Simulation summary

Ag<sub>2</sub>InScO<sub>4</sub> (space group P-3m1) was studied in MACE-MPA-0+D3(BJ) (machine-learned potential), where its elastic constant C44 equals 8.25 GPa and its Poisson's ratio (Hill average) equals 0.378.
Within HSE06 hybrid DFT, RhPb<sub>2</sub> (space group Fm-3m) is found to have a volume of 23.7 Å³/atom. As measured, RhPb2 (I4/mcm) has a volume of 21.64 Å³/atom (diffraction).
MgSnSeO6 (space group P312) was studied in PBEsol+D3, where its volume equals 11.3 Å³/atom.
Within HSE06 hybrid DFT, Ta4Al2CN (space group P-3m1) (remark: doubtful: it includes the strain energy of another functional's geometry) is found to have a formation energy of -0.69 eV/atom.
tetragonal perovskite strontium stannate was studied in r2SCAN meta-GGA, where its static dielectric constant equals 17.6. In the lab, SrSnO3 (Pnma) shows a static permittivity of 12 (ceramic).
Within rVV10, SnSc2Te4 (space group R-3m) is found to have an electron effective mass of 1.26 m_e.
Within PET-OMat-S (machine-learned potential), Pb2MgSSe2 (space group Imm2) (-0.75% uniaxial strain along [100]) is found to have an energy relative to the unstrained cell of 0.283 meV/atom and a uniaxial stress, positive in tension of -0.467 GPa.
ZrTaSeTe3 (space group P3m1) (+1% biaxial strain in the (0001) plane) was studied in rVV10, where its volume equals 28.7 Å³/atom.
Within GGA-PBEsol, La<sub>2</sub>YRu<sub>3</sub>Si<sub>6</sub> (space group C2/m) is found to have a bulk modulus of 131 GPa.
WMo2 (space group P-1) (-3% biaxial strain in the (010) plane) was studied in PET-MAD-S 1.6 (machine-learned potential), where its lowest optical phonon at the zone centre (negative if imaginary) equals 106.2 cm⁻¹.
Within MS1, RbCuC<sub>2</sub> (space group P4<sub>2</sub>/mmc) is found to have a formation energy of 0.27 eV/atom.
La<sub>2</sub>Co<sub>3</sub>AgSi<sub>4</sub> (space group C222) was studied in r2SCAN meta-GGA, where its density of states within about 0.4 eV of the Fermi level equals 0.505 states/eV per atom, its spin polarisation near the Fermi level equals -6.52 %, its highest zone-centre vibration of the computed cell equals 361.1 cm⁻¹ and its largest spin moment on one atom equals 1.349 μB.
HfAg5 (space group P4/mmm) (-1% biaxial strain in the (001) plane) was studied in r2SCAN+SOC, where its density of states within about 0.2 eV of the Fermi level equals 0.507 states/eV per atom, its energy relative to the unstrained cell equals 1.029 meV/atom and its mean in-plane stress, positive in tension equals -1.026 GPa.
Al<sub>4</sub>PAs<sub>2</sub>Sb (space group I-42m) was studied in GGA-PBEsol, where its volume equals 23.6 Å³/atom.
Within GGA-PBEsol, ordered Sn<sub>0.2</sub>Si<sub>0.3</sub>Ge<sub>0.5</sub> (space group R3m) is found to have a bulk modulus of 65 GPa.
Within r2SCAN+SOC, Cs<sub>2</sub>SnH<sub>6</sub> (space group Fm-3m) is found to have a formation energy of -0.11 eV/atom.
Sc<sub>2</sub>HfO<sub>5</sub> (space group C2/c) was studied in GGA-PBEsol, where its lowest optical phonon at the zone centre (negative if imaginary) equals 107.3 cm⁻¹, its mean electronic relative permittivity equals 4.650 and its long-wavelength refractive index (mean over directions) equals 2.156.
ZnAlAsS (space group R3m) was studied in PET-OMAD-S (machine-learned potential), where its formation energy equals -0.63 eV/atom.
PdCu<sub>2</sub>Al (space group F-43m) was studied in PET-OMat-S (machine-learned potential), where its lowest optical phonon at the zone centre (negative if imaginary) equals 137.8 cm⁻¹.
Within r2SCAN+D3(BJ)+SOC, Ti<sub>3</sub>VC<sub>2</sub>As<sub>2</sub> (space group P3m1) is found to have a density of states within about 0.2 eV of the Fermi level of 0.518 states/eV per atom.
Sr<sub>2</sub>As<sub>2</sub>O<sub>2</sub>TeSe<sub>2</sub> (space group C2/m) was studied in r2SCAN meta-GGA (remark: doubtful: the cell and its end members may not have kept one structure), where its energy of mixing from Sr2As2O2Te3 and Sr2As2O2Se3 in the C2/m structure equals 12.42 meV/atom.
Ta3Nb3CN2 (space group P3m1) was studied in PBEsol+DMFT, where its calculated band gap equals 0.00 eV.
Within HSE06 hybrid DFT, indium tantalate (space group Cmmm) is found to have a calculated band gap of 4.08 eV.
LaZrPd<sub>2</sub> (space group P4/mmm) was studied in MACE-MPA-0 (machine-learned potential), where its shear modulus (Hill average) equals 22.13 GPa, its Young's modulus (Hill average) equals 60.42 GPa, its elastic constant C11 equals 101.2 GPa, its elastic constant C12 equals 73.05 GPa, its elastic constant C13 equals 54.50 GPa and its elastic constant C33 equals 107.5 GPa.